* C16H11ClO (space group P1): r²SCAN+D3(BJ) computed minimum direct band gap 2.378 eV
* SnMgCs2Se4 (space group I-42m): HSE06 computed minimum direct band gap 2.930 eV, direction-averaged hole mass m_h (harmonic mean) 0.719 m_0
* SnTiCa2PN3 (space group Pm), ε_biax = +2.4% in the (001) plane: HSE06 computed minimum direct band gap 1.008 eV, energy relative to the unstrained structure 4.611 meV per atom, average in-plane stress (σ_xx + σ_yy)/2 (tensile > 0) 1.478 GPa
* C14H8Se2 (space group P21/c): LDA computed minimum direct band gap 2.330 eV
* BrI (space group Cmcm), ε_biax = -1% in the (001) plane: rSCAN computed minimum direct band gap 1.714 eV
* Ba3SiI2 (space group Immm): HSE06 (remark: doubtful) computed minimum direct band gap 0.281 eV
* C4H10N4S2 (space group P21/c): OFR2 computed minimum direct band gap 3.605 eV
* AlInS3 (space group P63/mmc), ε_biax = +2% in the (10-10) plane: PBEsol computed minimum direct band gap 1.033 eV
* MoO3-II (space group P21/m), -3% uniaxial strain along [100]: M08-SO computed minimum direct band gap 6.660 eV; vs experiment: MoO3 (orthorhombic alpha-MoO3, Pnma): smallest direct gap = 3.2 eV (nanostructure, diffuse reflectance spectroscopy)
* NaGaS2 (space group I-42d): SCAN computed minimum direct band gap 3.192 eV
* LiK2Rb3As2 (space group R-3m), keeping the Rb3K2LiSb2 lattice: WC (remark: doubtful: the gap is so narrow that the bands may be crossed or inverted) computed minimum direct band gap 0.232 eV
* Sn3Ge3Se5Te (space group P4mm), ε_biax = +1.6% in the (001) plane: HSE06 computed minimum direct band gap 0.607 eV, energy relative to the unstrained structure 5.229 meV per atom, average in-plane stress (σ_xx + σ_yy)/2 (tensile > 0) 2.036 GPa
* Ga7InSe7S (space group P3m1), ε_biax = +1% in the (0001) plane: r²SCAN+D3(BJ) computed minimum direct band gap 1.109 eV
* lanthanum stannate (La2Sn2O7) (space group Fd-3m), [110] axis strained uniaxially by -3%: HSE06 computed minimum direct band gap 4.544 eV, energy relative to the unstrained structure 9.696 meV per atom, uniaxial stress (tension positive) -7.324 GPa; vs experiment: unstrained La2Sn2O7 (pyrochlore, Fd-3m): band gap = 4.3 eV
* PdRb2F3Cl (space group Amm2): DD-r²SCANH computed minimum direct band gap 6.177 eV
* MgB2S4 (space group I4/m): HSE06 computed minimum direct band gap 3.312 eV, direction-averaged hole mass m_h (harmonic mean) 0.635 m_0
* NbTaAl2O8 (space group Cm), ε_biax = -2% in the (100) plane: revTPSS computed minimum direct band gap 4.050 eV
* Bi2Ca2Sr2Se (space group I4/mmm), pressure: 4 GPa: ωB97X computed minimum direct band gap 4.728 eV, median optical excitation energy 7.287 eV
* scheelite-type lutetium orthovanadate (space group I41/a): mTASK computed minimum direct band gap 3.645 eV; vs experiment: LuVO4 (I41/amd): optical gap = 3.76 eV (at an unstated temperature, by optical absorption, on a single crystal)
* Pb4BeS3Se2 (space group I4/mmm): HSE06 computed minimum direct band gap 1.676 eV
* PdLa2As2 (space group P63/mmc), +3% biaxial strain parallel to (0001), zero out-of-plane strain: r2SCAN (remark: doubtful: the gap is so narrow that the bands may be crossed or inverted) computed minimum direct band gap 0.527 eV
* CI3F (space group Pnma): r²SCAN+D3(BJ) computed minimum direct band gap 2.047 eV
* GaBPAs (space group R3m): r2SCAN computed minimum direct band gap 1.447 eV
* Mg2Cd5Te7 (space group R3m), -2.4% strain along [0001], no Poisson relaxation: HSE06 computed minimum direct band gap 1.892 eV
* cubic sodium tantalum oxide: DD-r²SCANH computed minimum direct band gap 5.068 eV; vs experiment: NaTaO3 (perovskite, Pnma): band gap = 4.0 eV (powder, solid-state synthesis at 850 °C)
* C6F4S4 (space group P21/c): HSE06+D3(BJ) computed minimum direct band gap 1.840 eV, direction-averaged hole mass m_h (harmonic mean) 1.987 m_0
* AgLi3Sr4Te4F4 (space group I-42m), [110] axis strained uniaxially by -3%: LDA computed minimum direct band gap 2.045 eV
* PS (space group P-3m1): r²SCAN0 computed minimum direct band gap 1.146 eV
* carbon dioxide (CO2) (space group Pbcn), pressure: 1 GPa: SCAN0 computed minimum direct band gap 9.458 eV
* YGaH4F2 (space group I4/mmm): B3PW91 computed minimum direct band gap 4.624 eV
* Ti4Se5S3 (space group Pm), on the lattice of Hf4Se5S3: r²SCAN+rVV10 computed minimum direct band gap 0.427 eV
* HgCdAg4Br8 (space group Amm2): HSE06 computed minimum direct band gap 2.369 eV, median optical excitation energy 8.417 eV